When a neutral germanium-on-silicon antisite (site 2 of 8) in GeSi2 (space group Cm) (supercell of 24 atoms) is calculated with PBEsol, the mean outward displacement of first-shell atoms from the defect site is 0.033 Å and the greatest distance moved by any host atom is 0.039 Å.
We ran LDA on In2GaAs3(11-20) surface (space group P3m1) (6.4 Å thick film) and found that its VBM depth below vacuum is 5.14 eV.
We ran LDA on the (100) surface of FeB-type TiSi (space group Pnma) (16.1 Å film) and found that its DOS within ~0.2 eV of EF is 0.517 states/eV per atom.
We ran rev-vdW-DF2 on CdZnAs2S6 (space group C2) (remark: doubtful) and found that its reciprocal of the direction-averaged inverse hole effective mass is 1.286 m_e.
When a neutral lithium vacancy defect in Li2NbBiO6 (space group R-3) (supercell of 40 atoms) is calculated with PBEsol, the mean outward displacement of first-shell atoms from the defect site is 0.108 Å and the greatest distance moved by any host atom is 0.110 Å.
We ran rSCAN on lead replacing indium in InAl2P2As (space group P3m1) (site fraction 1/4) (remark: doubtful: the moment doesn't fit the electron count, so bands are partly filled on this k-mesh) and found that its total spin moment ms of the cell is 0.778 μB and its maximum local spin moment is 0.098 μB.
When TiGeO4(100) surface (space group Pmn2_1) (8.7 Å thick film) is calculated with PBEsol, the surface energy σ is 1.60 J/m².
When TlW6O18 (space group P6mm) is calculated with PBEsol, the lattice parameter a is 7.415 Å and the c lattice constant is 7.618 Å.
When oxygen replacing chlorine (next to 2 Cr) in Tl2CrMnCl6 (space group P4/mmm) (16.7% O substitution) is calculated with PBE, the DOS within ~0.4 eV of EF is 0.251 states/eV per atom, the total spin moment ms of the cell is 8 μB and the maximum local spin moment is 4.198 μB.
We ran PBE on L12 FePd3 and found that its lattice parameter a is 3.888 Å. In experiments on it, a = 3.84 Å (L1_2 (AuCu3 type)).
When Mg2Ti3O8(100) surface (space group C2/m) (4.9 Å thick film) is calculated with PBE+U (remark: doubtful: it includes the strain energy of another functional's geometry), the surface energy σ is 0.91 J/m².
When a 2D form of ordered Zr0.5Ti0.5S3 is calculated with r2SCAN, the average nearest-neighbor distance ⟨dNN⟩ is 2.293 Å, the vertical height h between the lowest and highest atoms is 5.794 Å, the lattice parameter a is 3.536 Å, the b lattice parameter is 5.121 Å, the average distance from Ti to its 8 nearest neighbors is 2.556 Å and the average distance from Zr to its 8 nearest neighbors is 2.628 Å.
When TiNi4As2 (space group P42/mnm) is calculated with PBEsol, the cell volume per atom is 12.5 Å³ per atom.
When the (10-10) surface of Li2HfF6 (space group P-31m) (17.2 Å film) is calculated with PBE (remark: doubtful: it includes the strain energy of another functional's geometry), the surface energy σ is 0.30 J/m².
When the (0001) surface of GaAs (space group R-3m) (13.3 Å film) is calculated with WC, the workfunction is 4.04 eV. When GaAs (F-43m) is measured, the work function is 4.7 eV (p-type).
We ran AM05 on Mg2Sc (space group P6_3/mmc) (remark: doubtful: it includes the strain energy of another functional's geometry) and found that its ΔHf is 0.03 eV per atom.
When SrI2(100) surface (space group Pnma) (18.9 Å thick film) is calculated with PBE+D3 (remark: doubtful: it includes the strain energy of another functional's geometry), the surface energy σ is 0.16 J/m².
When a 2D form of GeSb2Se2Te2 (space group R3m) (number of layers: 2) is calculated with rev-vdW-DF2, the average nearest-neighbor distance ⟨dNN⟩ is 2.872 Å, the vertical height h between the lowest and highest atoms is 24.16 Å and the average spacing between adjacent layers is 13.44 Å.
We ran PBEsol on Ge2SiN4 (space group Cc) and found that its lattice parameter a is 6.728 Å, its b lattice parameter is 9.447 Å and its c lattice constant is 5.786 Å.
When InGaS3(10-10) surface (space group R32) (5.6 Å thick film) is calculated with PBE+D4, the E_vac − E_CBM is 4.33 eV.
When zinc-blende GaSb (space group F-43m) is calculated with r2SCAN, the cell volume per atom is 28.8 Å³ per atom.
We ran PBE on sodium replacing calcium (site 3 of 3) in rhombohedral alite (Ca3SiO5) (site fraction 1/9) and found that its total spin moment ms of the cell is 1 μB and its maximum local spin moment is 0.299 μB.
When a neutral arsenic-on-titanium antisite in BaTi2As2O (space group P4/mmm) (supercell of 24 atoms) is calculated with PBEsol, the mean outward displacement of first-shell atoms from the defect site is 0.065 Å and the greatest distance moved by any host atom is 0.065 Å.
We ran PET-MAD-S 1.6 (machine-learned potential) on Rb2CdI2Cl2 (space group I4/mmm) and found that its Hill shear modulus is 7.57 GPa, its VRH-averaged elastic modulus E is 19.82 GPa, its elastic modulus C11 is 35.31 GPa, its elastic modulus C12 is 10.04 GPa, its elastic modulus C13 is 8.73 GPa and its elastic modulus C33 is 30.38 GPa.
We ran PET-MAD-S 1.6+D3(BJ) (machine-learned potential) on ordered In0.4Ga0.2Al0.4Sb(100) surface (space group Imm2) (6.8 Å thick film) and found that its surface energy σ is 0.68 J/m².
We ran EAM (force field) on TiMoCu2(010) surface (space group Pmn2_1) (9.6 Å thick film) and found that its surface energy σ is 1.35 J/m².
We ran r2SCAN+D3(BJ) on rhombohedral ZnIn2S4 and found that its calculated smallest valence-to-conduction band gap at the same k-point is 0.625 eV. Experimentally, it has a band gap of 2.99 eV (single crystal, 91 K, optical absorption).
We ran PBE on K2AgAs (space group Cmcm) and found that its lattice parameter a is 10.13 Å, its b lattice parameter is 7.951 Å, its c lattice constant is 6.139 Å, its density is 3.505 g/cm^3, its average nearest-neighbor distance ⟨dNN⟩ is 3.002 Å and its average distance from As to its 2 nearest neighbors is 2.563 Å.
We ran PET-OMAD-S (machine-learned potential) on a neutral germanium self-interstitial in ordered Si0.5Ge0.5 (space group P1) (Ge-rich case, periodic cell with 48 atoms) and found that its ΔEf is 3.16 eV.
When ordered Cd0.2Hg0.8S(100) surface (space group Imm2) (8.3 Å thick film) is calculated with LDA (remark: doubtful: it includes the strain energy of another functional's geometry), the surface energy σ is 0.44 J/m².
We ran WC on gold replacing copper in fluorite-type Al2Cu (space group Fm-3m) (site fraction 1/8) and found that its DOS within ~0.4 eV of EF is 0.278 states/eV per atom.
We ran LDA on the (11-20) surface of SnGe2SeTe2 (space group P3m1) (4.1 Å film) and found that its average nearest-neighbor distance ⟨dNN⟩ is 2.659 Å, its z_max − z_min of the slab's atomic positions is 2.236 Å and its min. internuclear distance is 2.521 Å.